DFT (r2SCAN) gives Sc3PtNi2 [P4/mmm] a cell parameter a of 3.193 Å, a lattice parameter c of 9.605 Å, a ρ of 7.587 g/cc, a mean NN distance of 2.749 Å and a shortest interatomic distance of 2.730 Å. hybrid DFT (HSE06) gives CdNiF4 [Cmmm] a cell parameter a of 6.964 Å, a lattice parameter b of 7.018 Å, a lattice parameter c of 3.270 Å, a ρ of 5.136 g/cc, a mean NN distance of 2.051 Å and a shortest interatomic distance of 1.988 Å. DFT (r2SCAN) predicts that Sc_{In} in Ag1 In1 Se2 [R-3m, No. 166] (sublattice concentration 1/7) has a cell parameter a of 3.959 Å, a lattice parameter c of 19.88 Å, an average distance from the dopant site to its 6 nearest neighbors of 2.761 Å and a ΔV_atom/V_atom of -0.321 %. DFT (r2SCAN) predicts that Al2 Cr1 Ga1 [I4/mmm, No. 139] has a cell parameter a of 3.793 Å and a lattice parameter c of 8.143 Å. DFT (r2SCAN) predicts that Au_{Ni} (site 3 of 4) in Co3 Ni4 Pd1 [R3m, No. 160] (dopant: Au, 25%) has a cell parameter a of 2.611 Å, a lattice parameter c of 50.02 Å, an average distance from the dopant site to its 12 nearest neighbors of 2.687 Å and a ΔV_atom/V_atom of 9.198 %. DFT (PBEsol) predicts that Sn substituting for Ni in L10 NiFe [P4/mmm] (25% Sn) has a cell parameter a of 2.509 Å, a lattice parameter c of 3.799 Å, an average distance from the dopant site to its 12 nearest neighbors of 2.569 Å and a ΔV_atom/V_atom of 10.88 %. DFT (r2SCAN) predicts that ordered Hf0.5Zr1.5N [Cmmm, No. 65] has a cell parameter a of 7.592 Å, a lattice parameter b of 7.663 Å and a lattice parameter c of 6.579 Å. DFT (r2SCAN) gives Hg_{Ga} in C2 Ga1 S1 Ti4 [P-6m2, No. 187] (sublattice concentration 1/4) a cell parameter a of 3.141 Å, a lattice parameter c of 12.38 Å, an average distance from the dopant site to its 12 nearest neighbors of 3.014 Å and a ΔV_atom/V_atom of 1.270 %. hybrid DFT (HSE06) gives BaMnWO6 [P312] a cell parameter a of 5.098 Å, a lattice parameter c of 5.741 Å, a ρ of 6.066 g/cc, a mean NN distance of 1.984 Å and a shortest interatomic distance of 1.893 Å. hybrid DFT (HSE06) gives K1 Sb1 Zn1 [P-6m2, No. 187] a cell parameter a of 4.536 Å, a lattice parameter c of 5.418 Å, a ρ of 3.892 g/cc, a mean NN distance of 3.002 Å and a shortest interatomic distance of 2.619 Å. DFT (PBEsol) predicts that Na_{Ba} in Ba1 Cu3 O4 [Cmmm, No. 65] (sublattice concentration 1/4) has a cell parameter a of 5.450 Å, a lattice parameter b of 10.90 Å, a lattice parameter c of 3.853 Å, an average distance from the dopant site to its 8 nearest neighbors of 2.758 Å and a ΔV_atom/V_atom of -2.784 %. DFT (r2SCAN) predicts that Al_{Zn} in Mg1 Rh1 Zn1 [I4mm, No. 107] (sublattice concentration 1/9) has a cell parameter a of 3.116 Å, a lattice parameter c of 9.244 Å, an average distance from the dopant site to its 14 nearest neighbors of 2.853 Å and a ΔV_atom/V_atom of 0.405 %. DFT (r2SCAN) gives Al_{Si} in beta-Si3N4 (sublattice concentration 1/12) a cell parameter a of 7.650 Å, a lattice parameter c of 2.917 Å, an average distance from the dopant site to its 4 nearest neighbors of 1.828 Å and a ΔV_atom/V_atom of 1.626 %. DFT (r2SCAN) predicts that Co4 O8 Sr1 [R-3m, No. 166] has a cell parameter a of 5.585 Å and a lattice parameter c of 17.53 Å. DFT (r2SCAN) gives Zn_{In} (site 2 of 2) in Ba1 In2 Ir1 [R3m, No. 160] (sublattice concentration 1/16) a cell parameter a of 4.684 Å, a lattice parameter c of 17.86 Å, an average distance from the dopant site to its 6 nearest neighbors of 2.773 Å and a ΔV_atom/V_atom of -0.909 %. DFT (r2SCAN) predicts that Cu_{Fe} in Fe1 O6 Rb2 Se2 [R-3m, No. 166] (sublattice concentration 1/4) has a cell parameter a of 5.597 Å, a lattice parameter c of 19.45 Å, an average distance from the dopant site to its 6 nearest neighbors of 2.310 Å and a ΔV_atom/V_atom of 0.042 %. r2SCAN+D3(BJ) gives Nb1 Re1 Se4 [Pm, No. 6] a cell parameter a of 5.762 Å, a lattice parameter b of 3.329 Å, a lattice parameter c of 6.796 Å, a ρ of 7.920 g/cc, a mean NN distance of 2.522 Å and an average distance between Re and its 6 nearest neighbours of 2.517 Å. DFT (PBEsol) gives PuOsB2 [Pnma] a cell parameter a of 5.655 Å, a lattice parameter b of 5.320 Å and a lattice parameter c of 6.393 Å. DFT (r2SCAN) gives Pt_{Y} in CrB-type YSi [Cmcm, No. 63] (dopant: Pt, 12.5%) a cell parameter a of 4.295 Å, a lattice parameter b of 10.44 Å, a lattice parameter c of 3.821 Å, an average distance from the dopant site to its 7 nearest neighbors of 2.876 Å and a ΔV_atom/V_atom of -1.573 %. DFT (r2SCAN) gives MgTi2C [R3m] a cell parameter a of 3.094 Å, a lattice parameter c of 22.39 Å, a ρ of 3.545 g/cc, a mean NN distance of 2.354 Å and a shortest interatomic distance of 2.106 Å. DFT (r2SCAN) predicts that MgTlF3 [Pm-3m] has a cell parameter a of 4.080 Å. DFT (r2SCAN) predicts that Al1 Ba1 Ca1 Pt1 [R3m, No. 160] has a cell parameter a of 4.357 Å and a lattice parameter c of 24.65 Å. DFT (r2SCAN) gives Zn substituting for Ni in MnNiN2 [I-42d] (1 in 8) a cell parameter a of 4.299 Å, a lattice parameter c of 8.437 Å, an average distance from the dopant site to its 4 nearest neighbors of 1.977 Å and a ΔV_atom/V_atom of 1.148 %. DFT (r2SCAN) gives As1 Ga2 N1 [Pm, No. 6] a cell parameter a of 6.256 Å, a lattice parameter b of 3.587 Å and a lattice parameter c of 8.862 Å. DFT (r2SCAN) gives Lu substituting for Zr (site 1 of 2) in Ti2Zr2MoC5 [R3m] (1 in 8) a cell parameter a of 3.174 Å, a lattice parameter c of 38.95 Å, an average distance from the dopant site to its 6 nearest neighbors of 2.336 Å and a ΔV_atom/V_atom of 0.299 %. DFT (r2SCAN) gives In3 La2 Te6 Y1 [C2/m, No. 12] a cell parameter a of 7.905 Å, a lattice parameter b of 13.68 Å and a lattice parameter c of 8.486 Å. DFT (r2SCAN) predicts that Cu1 Nb5 Pt4 [P4/mmm, No. 123] has a cell parameter a of 2.799 Å, a lattice parameter c of 20.32 Å, a ρ of 13.65 g/cc, a mean NN distance of 2.785 Å and a shortest interatomic distance of 2.753 Å. DFT (r2SCAN) gives Au substituting for Pt in PtPdCuSn [I-4m2] (1 in 8) a cell parameter a of 4.074 Å, a lattice parameter c of 7.487 Å, an average distance from the dopant site to its 12 nearest neighbors of 2.824 Å and a ΔV_atom/V_atom of 0.731 %. DFT (r2SCAN) gives Cs2 F4 O1 Te1 [Cmcm, No. 63] a cell parameter a of 6.700 Å, a lattice parameter b of 14.48 Å and a lattice parameter c of 7.232 Å. In experiments on it, a = 6.695, b = 14.64, c = 7.171 Å (diffraction, on the paper's own axes). DFT (r2SCAN) predicts that Zr_{Cd} in Cd1 Te1 (sublattice concentration 1/16) has a cell parameter a of 6.576 Å, an average distance from the dopant site to its 4 nearest neighbors of 2.867 Å and a ΔV_atom/V_atom of 0.884 %. DFT (r2SCAN) gives Mg5Rh4Bi [P4/mmm] a cell parameter a of 3.189 Å and a lattice parameter c of 16.60 Å. DFT (r2SCAN) predicts that Ag_{Pb} in I4 Na2 Pb1 [Cmmm, No. 65] (sublattice concentration 1/4) has a cell parameter a of 9.152 Å, a lattice parameter b of 12.87 Å, a lattice parameter c of 4.563 Å, an average distance from the dopant site to its 6 nearest neighbors of 3.019 Å and a ΔV_atom/V_atom of -1.894 %.